DFT results

r²SCAN+U run on Rb2U3TaO12 (space group C2/m) finished: volume per atom = 18 Å^3/atom
r2SCAN run on BaZnCm2O5 (space group I4/mcm) finished: volume per atom = 14 Å^3/atom
r2SCAN run on Hf3AlC (space group Cmcm) finished: volume per atom = 17 Å^3/atom
r2SCAN run on TaNi2Pt6 (space group C2/m) finished: volume per atom = 14 Å^3/atom
r2SCAN run on SrGaN (space group P4/nmm) finished: volume per atom = 19 Å^3/atom
r²SCAN+rVV10 run on SrMnBi2 (space group I4/mmm) finished: volume per atom = 30 Å^3/atom [experiment: volume 30.32 Å³/atom (diffraction)]
r²SCAN+rVV10 run on C12H4CoS12 (space group P-1) finished: volume per atom = 15 Å^3/atom
r²SCAN+U run on Ba3LaMn2O8 (space group Amm2) finished: volume per atom = 15 Å^3/atom
r²SCAN+rVV10 run on BaInBi4 (space group F-43m) finished: volume per atom = 34 Å^3/atom
r2SCAN run on AlGe (space group Cm) finished: volume per atom = 20 Å^3/atom
r2SCAN run on Ti5Co4Pd (space group P4/mmm) finished: volume per atom = 14 Å^3/atom
r²SCAN+U run on K2Mn(CO3)2 (space group R-3m) finished: volume per atom = 13 Å^3/atom
r²SCAN+rVV10 run on K3H2I3 (space group C2/m) finished: volume per atom = 37 Å^3/atom
r2SCAN run on Co2Ge (space group Pnma) finished: volume per atom = 11 Å^3/atom
r²SCAN+rVV10 run on H3S2 (space group P1) finished: volume per atom = 15 Å^3/atom
r2SCAN run on Ti2GaN (space group R3m) finished: volume per atom = 13 Å^3/atom
r2SCAN run on ZrTa5Nb6 (space group Immm) finished: volume per atom = 18 Å^3/atom
r2SCAN run on ScTi3Sb2 (space group I4mm) finished: volume per atom = 20 Å^3/atom
r2SCAN run on SrZrRh (space group P4/nmm) finished: volume per atom = 27 Å^3/atom
r²SCAN+rVV10 run on La2NICl2 (space group C2/m) finished: volume per atom = 28 Å^3/atom
r²SCAN+rVV10 run on BaSnP (space group P4/nmm) finished: volume per atom = 32 Å^3/atom
r2SCAN run on Rh2CoGa (space group Fm-3m) finished: volume per atom = 13 Å^3/atom
r2SCAN run on CaYCu2Si4 (space group Amm2) finished: volume per atom = 17 Å^3/atom
r²SCAN+rVV10 run on K2Pd3PtSe6 (space group R-3m) finished: volume per atom = 25 Å^3/atom